HfBaN₂ [I4̄2d], cell parameters taken from BaTiN₂ by M05-2X → calculated band gap 5.88 eV [experimental value: unstrained HfBaN2 (P4/nmm): band gap = 2.17 eV (polycrystal, optical absorption edge)]
Cu₂RhBa [R3̄m] by r2SCAN+SOC → formation energy -0.11 eV per atom
Zn₂Ag₂LaBa [P3̄m1] by r2SCAN+SOC → formation energy -0.30 eV per atom
W₃S₈O [Cmmm] by GGA-PBEsol → bulk modulus 82 GPa